DFT results

Task: estimate the r²SCAN result for ScPtIn (#189).
Answer: plasma frequency ω$_p$ 3.8 eV, square root of the mean-square Fermi velocity 0.35 ×10⁶ m/s, density of states at the Fermi level for both spins 0.84 per eV per atom, electron-phonon coupling strength 0.69, transport e-ph coupling strength (λ$_{tr}$) 0.74 and phonon energy at which the cumulative transport electron-phonon coupling reaches half its total 11 meV

Task: estimate the PBEsol+SOC result for CuGeAsTe (#160).
Answer: plasma frequency ω$_p$ 2.7 eV, square root of the mean-square Fermi velocity 0.49 ×10⁶ m/s, density of states at the Fermi level for both spins 0.28 per eV per atom, electron-phonon coupling strength 0.31, transport e-ph coupling strength (λ$_{tr}$) 0.35 and phonon energy at which the cumulative transport electron-phonon coupling reaches half its total 9.9 meV

Task: estimate the r²SCAN result for LaPd2Al3 (P6/mmm).
Answer: plasma frequency ω$_p$ 5.6 eV, square root of the mean-square Fermi velocity 0.71 ×10⁶ m/s, density of states at the Fermi level for both spins 0.43 per eV per atom, electron-phonon coupling strength 0.43, transport e-ph coupling strength (λ$_{tr}$) 0.44 and phonon energy at which the cumulative transport electron-phonon coupling reaches half its total 13 meV

Q: What does r²SCAN give for LaPtIn (#189)?
A: The ħω_p,a is 2.9 eV and the Drude plasma energy ħω_p in the c direction is 3.9 eV.

Task: estimate the r²SCAN result for ZrTi2N (Cmmm).
Answer: plasma frequency ω$_p$ 3.5 eV, square root of the mean-square Fermi velocity 0.44 ×10⁶ m/s, density of states at the Fermi level for both spins 0.37 per eV per atom, electron-phonon coupling strength 0.23, transport e-ph coupling strength (λ$_{tr}$) 0.28 and phonon energy at which the cumulative transport electron-phonon coupling reaches half its total 26 meV

Q: What does r²SCAN give for PtAg7 (Fm-3m)?
A: The plasma frequency ω$_p$ is 6.4 eV, the square root of the mean-square Fermi velocity is 1.14 ×10⁶ m/s, the density of states at the Fermi level for both spins is 0.20 per eV per atom, the electron-phonon coupling strength is 0.10, the transport e-ph coupling strength (λ$_{tr}$) is 0.09 and the phonon energy at which the cumulative transport electron-phonon coupling reaches half its total is 13 meV.

Task: estimate the r²SCAN result for Li$_2$IrIn (#216).
Answer: plasma frequency ω$_p$ 6.2 eV, square root of the mean-square Fermi velocity 0.87 ×10⁶ m/s, logarithmic average phonon frequency ω$_{log}$ 12 meV, coupling-weighted RMS phonon energy 22 meV, product λ⟨ω²⟩ of electron-phonon coupling strength and mean-square phonon energy 130 meV² and phonon energy at 50% of the integrated e-ph coupling strength λ 8.8 meV

Task: estimate the PBEsol+SOC result for SrNiSn$_3$ (#107).
Answer: plasma frequency ω$_p$ 4.1 eV, square root of the mean-square Fermi velocity 0.65 ×10⁶ m/s, logarithmic average phonon frequency ω$_{log}$ 11 meV, coupling-weighted RMS phonon energy 14 meV, product λ⟨ω²⟩ of electron-phonon coupling strength and mean-square phonon energy 58 meV² and phonon energy at 50% of the integrated e-ph coupling strength λ 11 meV

Q: What does r²SCAN give for protactinium(IV) oxide (PaO$_2$) (#225)?
A: The plasma frequency ω$_p$ is 3.2 eV, the square root of the mean-square Fermi velocity is 0.28 ×10⁶ m/s, the density of states at the Fermi level for both spins is 0.63 per eV per atom, the electron-phonon coupling strength is 0.37, the transport e-ph coupling strength (λ$_{tr}$) is 0.38 and the phonon energy at which the cumulative transport electron-phonon coupling reaches half its total is 44 meV.

Task: estimate the PBEsol+SOC result for A15 Mo3Os (Pm-3n).
Answer: plasma frequency ω$_p$ 4.6 eV, square root of the mean-square Fermi velocity 0.36 ×10⁶ m/s, logarithmic average phonon frequency ω$_{log}$ 14 meV, coupling-weighted RMS phonon energy 17 meV, product λ⟨ω²⟩ of electron-phonon coupling strength and mean-square phonon energy 380 meV² and phonon energy at 50% of the integrated e-ph coupling strength λ 13 meV

Q: What does PBEsol+SOC give for ReB2-type osmium diboride?
A: The plasma frequency ω$_p$ is 3.5 eV, the square root of the mean-square Fermi velocity is 0.38 ×10⁶ m/s, the density of states at the Fermi level for both spins is 0.28 per eV per atom, the electron-phonon coupling strength is 0.52, the transport e-ph coupling strength (λ$_{tr}$) is 0.53 and the phonon energy at which the cumulative transport electron-phonon coupling reaches half its total is 17 meV.
As measured, OsB2 (Pmmn) has an electron–phonon coupling constant of 0.5 (by McMillan's formula, inverted McMillan formula).

Task: estimate the r²SCAN result for CaPd$_5$Si$_2$ (#71).
Answer: plasma frequency ω$_p$ 4.4 eV, square root of the mean-square Fermi velocity 0.59 ×10⁶ m/s, density of states at the Fermi level for both spins 0.36 per eV per atom, electron-phonon coupling strength 0.33, transport e-ph coupling strength (λ$_{tr}$) 0.30 and phonon energy at which the cumulative transport electron-phonon coupling reaches half its total 12 meV